{"formula": "ordered Si0.5Ge2.5N4", "sg": "Pm", "case": "+1.5% (001) biaxial strain", "xc": "vdW-DF2", "mean electron effective mass [m_e]": 0.29}
{"formula": "SrCaTi2O6", "sg": "I-42m", "xc": "PBEsol", "remark": "doubtful", "mean electron effective mass [m_e]": 0.82}
{"formula": "ordered W0.25Mo0.75O3", "sg": "Pm", "case": "+2.4% [100] uniaxial strain", "xc": "PBEsol", "mean electron effective mass [m_e]": 1.13}
{"formula": "PbZnSe2", "sg": "P-6m2", "xc": "PBEsol", "remark": "doubtful: the gap is so narrow that the bands may be inverted", "mean electron effective mass [m_e]": 0.11}
{"formula": "Hf2ZrGeO8", "sg": "P2", "xc": "SCAN", "mean electron effective mass [m_e]": 1.11}
{"formula": "Pb2GeS3", "sg": "P-3m1", "xc": "PBE", "remark": "doubtful: the gap is so narrow that the bands may be inverted", "mean electron effective mass [m_e]": 0.12}
{"formula": "Ca3BeF8", "sg": "Cmmm", "xc": "AM05", "mean electron effective mass [m_e]": 0.62}
{"formula": "ordered Hf0.5Ti0.5O2", "sg": "P-421m", "case": "+1% [100] uniaxial strain", "xc": "PW91", "remark": "doubtful", "mean electron effective mass [m_e]": 3.31}
{"formula": "SnSSe", "case": "sheet, +2.4% uniaxial strain along a shortest lattice vector", "xc": "r2SCAN", "mean electron effective mass [m_e]": 0.35}
{"formula": "2H-SiC", "case": "-1.5% axial strain along [0001] at fixed cross-section", "measured": "unstrained SiC (α, wurtzite, P63mc): electron mass = 0.6 m_e", "xc": "rSCAN", "mean electron effective mass [m_e]": 0.35}
{"formula": "BaSrOTe", "sg": "P4/mmm", "xc": "LDA", "mean electron effective mass [m_e]": 0.28}
{"formula": "sinoite (Si2N2O)", "case": "-0.5% (001) biaxial strain", "xc": "PBE+D3(BJ)", "mean electron effective mass [m_e]": 0.46}
{"formula": "In4Te2SeS", "sg": "P3m1", "case": "-1.5% (0001) biaxial strain", "xc": "PBE+D3(BJ)", "mean electron effective mass [m_e]": 0.08}
{"formula": "Ba3HfTi2O9", "sg": "Pmm2", "case": "biaxially strained by +1.6% in the (001) plane, cell otherwise fixed", "xc": "WC", "mean electron effective mass [m_e]": 0.76}
{"formula": "InGaP2", "sg": "R3m", "case": "+2% biaxial strain in the (0001) plane, other dimensions held", "measured": "InGaP2 (alloy, F-43m): electron mass = 0.092 m_e (film, optically detected cyclotron resonance)", "xc": "PBE", "mean electron effective mass [m_e]": 0.04}
{"formula": "BeLa2Sb2Te", "sg": "P-6m2", "case": "under 3 GPa pressure", "xc": "r2SCAN", "mean electron effective mass [m_e]": 0.52}
{"formula": "rutile SnO2", "sg": "P42/mnm", "case": "-3% uniaxial strain along [001]", "measured": "unstrained SnO2 (P42/mnm): electron mass = 0.3 m_e (density-of-states)", "xc": "PBE", "mean electron effective mass [m_e]": 0.19}
{"formula": "Zr3TiO8", "sg": "Amm2", "case": "-1% uniaxial strain along [100]", "xc": "optB88-vdW", "mean electron effective mass [m_e]": 2.39}
{"formula": "Ga2Al2PAs3", "sg": "P-4m2", "case": "+0.5% (001) biaxial strain", "xc": "r2SCAN", "remark": "doubtful", "mean electron effective mass [m_e]": 0.21}
{"formula": "TiSiC2", "sg": "P63mc", "case": "biaxially strained by +1.6% in the (11-20) plane, cell otherwise fixed", "xc": "PBE", "remark": "doubtful: the k-points may have missed a band edge, or a crossing of bands", "mean electron effective mass [m_e]": 0.74}
{"formula": "monoclinic ZrO2", "sg": "P21/c", "case": "+3% biaxial strain in the (001) plane", "xc": "PBE", "remark": "doubtful", "mean electron effective mass [m_e]": 1.58}
{"formula": "H2TeO4", "sg": "P212121", "case": "-0.75% (001) biaxial strain", "xc": "rev-vdW-DF2", "mean electron effective mass [m_e]": 0.57}
{"formula": "InCu7O4", "sg": "C2/m", "xc": "r2SCAN", "mean electron effective mass [m_e]": 0.20}
{"formula": "MoSe2", "case": "two-dimensional crystal, +2.4% in-plane uniaxial strain perpendicular to the shortest lattice vector, other dimensions fixed", "xc": "PW91", "mean electron effective mass [m_e]": 0.51}